Simulation summary

crystal, symmetry, system, observed, theory, remark, result
GaAlSb2, R3m, "(11-20) surface, 6.5 Å film", -, DFT (PBEsol), -, work function 4.82 eV
Mg3Li2As2Se, "P4/mmm, tetragonal", "I dopant on a Se site (I(Se)), site fraction 1/4", -, DFT (PBEsol), -, a 3.927 Å; c lattice constant 9.742 Å; mean dopant–neighbour distance over the 6 closest atoms 2.880 Å; volumetric strain based on volume per atom 1.865 %
Sn4Cu, "Ccce, orthorhombic", "(110) slab, 8.5 Å thick film", -, DFT (PBE), -, mean NN distance 2.704 Å; film thickness (nucleus to nucleus) 7.214 Å; shortest interatomic distance 2.673 Å
MnCrAs2, "Pmc2_1, orthorhombic", -, -, DFT (PBEsol), doubtful, electronic DOS in a window of about ±0.2 eV centered on the Fermi energy 0.537 states/eV per atom; spin polarization near the Fermi level -22.23 %
Sr2Ag2AsPb, "P-6m2, hexagonal", -, -, DFT (PBE), -, formation energy from the elements -0.54 eV per atom
W3Nb2, "Fmmm, orthorhombic", -, -, MACE-MPA-0 (machine-learned potential), -, lowest Γ-point phonon frequency excluding acoustic modes (imaginary reported as negative) 62.36 cm⁻¹
defect chalcopyrite Ga2CdTe4, -, "neutral Te-on-Ga antisite (Te(Ga)) (site 2 of 2), vs. pure elements, 35 atoms/cell", -, DFT (PBEsol), doubtful: it includes the strain energy of another functional's geometry, formation enthalpy 2.17 eV
Cu3Ni2, "C2/m, monoclinic", -, -, EAM (force field), -, B_0 155 GPa
MgZn3O4, Cm, "F substituting for O (site 1 of 4), under -2.4% of biaxial strain in the (11-20) plane, 1 in 16", -, DFT (PBEsol), -, a 5.488 Å; unit cell dimension b 3.384 Å; c lattice constant 10.10 Å; mean dopant–neighbour distance over the 4 closest atoms 2.127 Å; volumetric strain based on volume per atom 1.393 %
ordered Ga0.25Al0.75As, "P-3m1, trigonal", "Ge dopant on an Al site (Ge(Al)) (site 2 of 2), site fraction 1/12", -, DFT (r2SCAN), -, electronic DOS in a window of about ±0.4 eV centered on the Fermi energy 0.274 states/eV per atom
Mg2Cl3Br, P-6m2, "(11-20) surface, 6.5 Å film", -, HSE03, -, ionization potential (IP) 7.39 eV
ferroelectric NaNO2, -, "(100) slab, 3.5 Å thick film", -, LAK, -, EA 2.77 eV
B2 CuPd, -, -, -, DFT (PBE), -, electronic DOS in a window of about ±0.4 eV centered on the Fermi energy 0.633 states/eV per atom
SrCu2As2, I4/mmm, "(101) surface, 3.9 Å film", -, DFT (PBEsol), -, mean NN distance 2.490 Å; film thickness (nucleus to nucleus) 2.902 Å; shortest interatomic distance 2.346 Å
PdW3Ge2Si3, "Fmm2, orthorhombic", -, -, TPSS, -, electronic DOS in a window of about ±0.4 eV centered on the Fermi energy 0.538 states/eV per atom
C, Fd-3m, "(110) surface, 20.1 Å film, hydrogen-capped", "bulk C (diamond, Fd-3m): smallest direct gap 7.3 eV (Γ25'v to Γ15c)", HSE06@PBE, -, computed smallest direct gap 2.682 eV
ordered BiSbSe1.5Te1.5, "Cm, monoclinic", "(010) slab, 6.3 Å thick film", -, PET-OMAD-S+D3(BJ) (machine-learned potential), -, surface formation energy 0.75 J/m²
SrZrN2, R-3m, "neutral Zr vacancy, 28-atom cell", -, revPBE, "doubtful: the moment doesn't fit the electron count, so bands are partly filled on this k-mesh", M_tot per cell 3.331 μB; largest on-site spin moment 0.340 μB
Ga3Al2Sb5, R3m, "(11-20) surface, 8.8 Å film", -, DFT (LDA), -, ionization potential (IP) 4.83 eV
TaHf, "R-3m, rhombohedral", "(11-20) slab, 9.1 Å thick film", -, DFT (PBEsol), -, mean NN distance 2.840 Å; film thickness (nucleus to nucleus) 7.701 Å; shortest interatomic distance 2.747 Å
Lu4S5O, "C2, monoclinic", -, -, DFT (r2SCAN), -, static dielectric constant κ 17.6
Ta2O5, -, "(010) film, about 13 Å thick", -, DFT (PBEsol), -, a 3.844 Å; unit cell dimension b 3.866 Å; mean NN distance 1.930 Å; geometric thickness (center to center of the outermost atoms) 11.01 Å
Al3Ag2Co2, "Cm, monoclinic", "(010) slab, 5.7 Å thick film", -, DFT (PBE), -, surface formation energy 1.60 J/m²
Nb2O5, Pmmn, "(010) surface, 6.5 Å film", -, MACE-MPA-0 (machine-learned potential), -, surface formation energy 0.70 J/m²
ordered In0.5Al0.5N, "Pmn2_1, orthorhombic", -, -, PET-MAD-S 1.6 (machine-learned potential), -, volume 12.7 Å^3/atom
BiNa3O4, "Cmmm, orthorhombic", "ε_biaxial = -0.8%, strain plane (001) in the ordered-cell basis", "unstrained BiNa3O4 (monoclinic, P2/c): band gap 2.61 eV (powder)", HSE06@PBE, doubtful, computed max. energy gap near E_F 2.331 eV
alpha-MgH2, "P4_2/mnm, tetragonal", "(100) slab, 11.3 Å thick film", -, DFT (PBE), -, computed E_gap 3.29 eV
ordered MgSn0.5Si0.5N2, "I-4, tetragonal", "(100) slab, 11.8 Å thick film", -, HSE06@PBE, -, computed E_gap 0.58 eV
Pb3S2Se, "P-3m1, trigonal", -, -, PET-MAD-S 1.6 (machine-learned potential), without LO-TO splitting, top zone-centre optical mode 224 cm⁻¹
In3GaN4, P3m1, -, -, DFT (r2SCAN), -, computed max. energy gap near E_F 0.280 eV; computed gap between the highest occupied and lowest unoccupied levels 0.280 eV
TiVO4, Pc, -, -, DFT (PBE), -, formation energy from the elements -2.66 eV per atom
W2Mo5, C2/m, "(001) surface, 15.5 Å film", -, DFT (PBEsol), -, electronic DOS in a window of about ±0.2 eV centered on the Fermi energy 0.734 states/eV per atom